DFT results

According to DD-r²SCANH with spin-orbit coupling, strontium cerate (SrCeO3) (space group Pnma) has a calculated band gap of 4.63 eV. At the r²SCAN, from the optical spectrum level, ScTe (space group P63/mmc) shows a plasma energy of the free electrons of 2.31 eV. At the at 0 K, r²SCAN level, lithium orthovanadate (Li3VO4) (space group Pmn2_1) shows a largest clamped Pockels coefficient r of 0.63 pm/V, a largest clamped n³r of 3.4 pm/V and a clamped n³r over the permittivity along the field in the best direction of 0.53 pm/V. At the r²SCAN level, HfCoH3 (space group Cmcm) shows a density of 10.36 g/cm³, an energy above competing phases of -79 meV/atom, a cohesive energy of 4.02 eV/atom and a states at Fermi level of 0.29 per eV per atom. According to r²SCAN, ordered MgIrSb0.5As0.5 (space group P-4m2) has a density of 9.24 g/cm³, an energy above competing phases of 166 meV/atom, a cohesive energy of 4.22 eV/atom and a states at Fermi level of 0.61 per eV per atom. At the r²SCAN level, Tm4RhHg3 (space group Im-3m) shows a volume of 22.7 Å³/atom. At the r²SCAN level, Pb3MgNb2O9 (space group C2/m) shows an electronic permittivity of 6.25, a lowest optical vibration at Γ of -107 cm⁻¹ and a highest vibration at Γ, with the longitudinal shift of 832 cm⁻¹. Experiment gives Pb3MgNb2O9 (cubic perovskite (average), B-site disordered relaxor, Pm-3m) an electronic permittivity of 5.83 (single crystal, fit of IR reflectivity). According to r²SCAN, InTiS2 (space group R-3m) has a density of 4.38 g/cm³, an energy above competing phases of 18 meV/atom and a states at Fermi level of 0.53 per eV per atom.